We ran SG4 on barium copper oxide (BaCu₂O₂) in #141 and found that its calculated Eg is 1.30 eV.
When CaIn2Te4 in Cccm is calculated with r2SCAN, the a is 7.215 angstrom, the length of lattice vector b is 11.62 angstrom and the lattice parameter c is 11.65 angstrom.
We ran rev-vdW-DF2 on CuAl₇ intermetallic in #225 and found that its DOS within ~0.4 eV of EF is 0.358 states/eV per atom.
We ran B3LYP on F substituting for O (site 1 of 7) in PbFe2P4O14 in P-1 (1 in 28) (remark: not the ground state; doubtful: the cell isn't fully relaxed) and found that its calculated largest eigenvalue gap in the neighborhood of the Fermi level is 1.435 eV, its calculated HOMO-LUMO energy gap ΔEHL is 1.158 eV, its M_tot per cell is 19 Bohr magnetons and its largest single-site spin moment (m_max) is 4.187 Bohr magnetons.
We ran r2SCAN on a neutral Vac_Hg center (next to 2 S and 2 Se) in Hg₃S₂Se in #8 (36-atom cell, from the pure elements) and found that its energy of formation is 2.36 eV.
When Mg2GeO4 in Fd-3m is calculated with revTPSS, the atomic volume is 10.1 Å³ per atom. In experiments on it, the volume is 10.01 Å³/atom (diffraction).
When the (110) surface plane of cesium palladium bromide (CsPdBr₃) in #15 (19.0 Å film) is calculated with r2SCAN, the average nearest-neighbor distance is 2.701 angstrom, the vertical distance between the film's topmost and bottommost nuclei is 17.55 angstrom and the minimum atomic pair distance r_min is 2.446 angstrom.
When a neutral Vac_In center (next to 1 As and 3 Sb) in InAlAsSb in #160 (32-atom cell) is calculated with LDA (remark: doubtful), the M_tot per cell is 0.209 Bohr magnetons and the largest single-site spin moment (m_max) is 0.053 Bohr magnetons.
When a freestanding sheet of Sb₃Se₄ in #166 (1 layer) is calculated with optB86b-vdW (remark: doubtful), the work function φ is 4.66 eV.
We ran BEEF-vdW on CoCN₂ in #194 and found that its DOS within ~0.4 eV of EF is 0.386 states/eV per atom.
When Hf₅Fe₄Pd intermetallic in #123 is calculated with r²SCAN+rVV10 (remark: doubtful: it includes the strain energy of another functional's geometry), the enthalpy of formation is -0.23 eV atom⁻¹.
We ran HSE06 on the (110) surface of Sc3RhNi2 in P4/mmm (6.6 Å film) and found that its DOS within ~0.2 eV of EF is 0.506 states/eV per atom.
We ran PBEsol on the (001) surface plane of barium scandium oxide (Ba₂ScO₄) in #139 (19.8 Å film) and found that its E_surf is 0.51 J m-2.
When Ba2AlSnAs in P21/m is calculated with revPBE0, the calculated Eg is 1.16 eV.
We ran r²SCAN+D3(BJ) on a neutral Al_As center (site 3 of 7) in indium gallium aluminum arsenide (InGa₃Al₃As₇) in #160 (42-atom cell, from the pure elements) (remark: doubtful: it includes the strain energy of another functional's geometry) and found that its energy of formation is 2.97 eV.
We ran TM on a neutral Sb-on-Ca antisite in Ca4InSb in P4/mmm (24-atom cell) and found that its DOS within ~0.4 eV of EF is 0.463 states/eV per atom.
We ran HSE06 on a neutral Hᵢ center in strontium hafnium vanadium oxide (Sr₃HfV₂O₉) in #164 (30-atom cell) and found that its DOS within ~0.4 eV of EF is 0.002 states/eV per atom, its M_tot per cell is 3 Bohr magnetons and its largest single-site spin moment (m_max) is 0.837 Bohr magnetons.
When a sheet of GaSF in R3m (1 layer) is calculated with HSE06+BSE, the binding energy of the lowest zero-momentum exciton is 1.305 eV and the lowest dipole-allowed exciton energy is 3.464 eV.
When cesium ruthenium oxide (Cs₄RuO₄) in #87 is calculated with r2SCAN (remark: not the ground state), the atomic volume is 24.6 Å³ per atom.
We ran PBEsol on a neutral N interstitial in Cr2NbMoN4 in P3m1 (32-atom cell, from the pure elements) and found that its energy of formation is 2.17 eV.
When the (010) surface of InAl4As2Sb3 in Cm (8.5 Å film) is calculated with r2SCAN, the E_surf is 0.60 J m-2.
We ran PBEsol on Zr₄Ir₄Cu₄Al₃Ga in #215 and found that its DOS within ~0.4 eV of EF is 0.609 states/eV per atom and its ΔH_mix relative to ZrIrCuAl (F4̄3m) and ZrIrCuGa (F4̄3m) is -0.868 meV atom⁻¹.
We ran LDA on a thin film exposing the (001) face of scandium arsenide (ScAs) (about 14 Å thick) and found that its work function φ is 4.57 eV.
When a neutral Vac_Al center (site 1 of 4) in scandium aluminum nitride (ScAl₄N₅) in #8 (50-atom cell) is calculated with r2SCAN, the M_tot per cell is 3 Bohr magnetons and the largest single-site spin moment (m_max) is 0.623 Bohr magnetons.